Computed values

- In3ScAl2N6 [P31m, No. 157], Mg atom occupying an In lattice site, substitution level 1/9: r²SCAN lattice constant a 5.835 Å, lattice constant c 5.449 Å, mean distance from the doped site to its 4 nearest neighbours 2.067 Å, change in volume per atom -1.129 %
- K5Sr2As3 [I4/mmm, No. 139], (1 0 0) slab, slab thickness = 10.8 Å: PBE+D3(BJ) ionization potential 1.77 eV
- C [Fd-3m], P substituting for C, 1 in 54: LDA lattice constant a 3.571 Å, mean distance from the doped site to its 4 nearest neighbours 1.693 Å, change in volume per atom 2.830 %
- NbSnS2Se2 [Cm, No. 8], freestanding sheet, 1 monolayer: rev-vdW-DF2 cleavage energy 0.37 J/m2
- CdIn2 [C2/m, No. 12], (0 0 1) slab, slab thickness = 22.8 Å: PBE density of states within about 0.2 eV of the Fermi level 0.434 states/eV per atom
- t-zirconium oxide, (1 0 0) slab, slab thickness = 5.4 Å: PBEsol ionization potential 4.75 eV
- dhcp Al [P63/mmc], (0001) surface, 11.8 Å film: LDA (remark: doubtful) density of states within about 0.2 eV of the Fermi level 0.468 states/eV per atom
- MnS [R-3m], neutral O interstitial, 28-atom cell, S-rich: PBEsol formation energy -0.87 eV
- HfPtSe2Te2 [Pm, No. 6]: optB88-vdW calculated band gap 0.00 eV
- copper(II) oxide [P42/mmc, No. 131], (1 0 1) slab, slab thickness = 10.2 Å: PBE mean distance to the nearest neighbour 1.899 Å, distance between the film's outermost nuclei 8.766 Å, shortest distance between two atoms 1.846 Å
- zinc-blende Si0.5Ge0.5, (1 1 0) slab, d_slab = 13.8 Å, hydrogen termination: PBEsol distance between the film's outermost nuclei other than H 11.73 Å, shortest distance between two atoms other than H 2.390 Å
- MgAu2SiO4 [P-3m1], neutral Mg-on-Au antisite, 32-atom cell: PBE (remark: doubtful) density of states within about 0.4 eV of the Fermi level 0.313 states/eV per atom
- Bi3SbTe6 [Cm, No. 8]: rVV10 calculated smallest direct gap 0.157 eV
- Al4PAs3 [Pmm2], neutral Al vacancy (next to 4 As), under -2.4% of biaxial strain in the (001) plane, 32-atom cell, from the pure elements: SevenNet-l3i5 (machine-learned potential) formation energy 2.19 eV
- VNbO4 [I41md, No. 109], (1 1 0) slab, slab thickness = 9.4 Å: PBE magnetic moment 0.33 μB/atom
- ordered In1.5Al0.5O3 [R3, No. 146], neutral Al antisite on the In site (site 2 of 3), 40 atoms per supercell: PBE mean outward shift of the defect site's first shell of neighbours -0.182 Å, largest shift of a host atom 0.246 Å
- Cd2HgSeTe2 [P3m1], (11-20) surface, 9.0 Å film: PBEsol mean distance to the nearest neighbour 2.686 Å, distance between the film's outermost nuclei 7.479 Å, shortest distance between two atoms 2.585 Å
- Ac, (110) film, about 10 Å thick, with Pb for the outermost Ac: PBEsol work function 4.23 eV
- BaAlSi [P-6m2, No. 187], (11-20) slab, slab thickness = 10.7 Å: PBEsol surface energy 0.93 J/m2
- stranskiite (CuZn2As2O8): PET-OMat-S+D3(BJ) (machine-learned potential) volume 12.2 Å³/atom [measured: volume = 12.06 Å³/atom (diffraction)]
- InScAl2O6 [P21/c], (001) surface, 5.1 Å film: PBE electron affinity 4.28 eV
- In, (001) film, about 12 Å thick: LDA (remark: doubtful) density of states within about 0.2 eV of the Fermi level 0.487 states/eV per atom
- cubic perovskite caesium calcium chloride [Pm-3m, No. 221]: PET-OMat-S+D3(BJ) (machine-learned potential) volume 31.4 Å³/atom
- CoNi2RuSi8 [P4/mmm, No. 123]: RPBE (remark: doubtful: it includes the strain energy of another functional's geometry) energy of mixing from Ni3RuSi8 and Co3RuSi8 in the Pm-3m structure -8.985 meV/atom